formula; space group; case; theory; result; experimental value
Cd6SeTe5; P1; neutral point defect V(Te) (site 4 of 5), 24-atom cell; PBEsol; "computed largest spacing between adjacent energy levels near the Fermi level 0.846 eV; computed HOMO-LUMO energy gap ΔEHL 0.846 eV"; -
bandylite (H4CuBO4Cl); -; point defect Ge(B), 1 in 4; B1WC; "computed largest spacing between adjacent energy levels near the Fermi level 1.909 eV; computed HOMO-LUMO energy gap ΔEHL 0.000 eV; net μ_spin per cell 3 Bohr magnetons; largest single-site spin moment (m_max) 0.585 Bohr magnetons"; -
RbK2TeH; P4/mmm; Br substituting for Te, 1 in 8; LDA; "computed largest spacing between adjacent energy levels near the Fermi level 2.042 eV; computed HOMO-LUMO energy gap ΔEHL 0.054 eV"; -
AlGa2N3; C222_1; neutral point defect V(Ga) (site 1 of 2), 48-atom cell; GW (G₀W₀@r²SCAN); "computed largest spacing between adjacent energy levels near the Fermi level 1.899 eV; computed HOMO-LUMO energy gap ΔEHL 1.473 eV"; AlGa2N3 (alloy, P63mc): band gap = 4.09 eV (film, photoluminescence peak)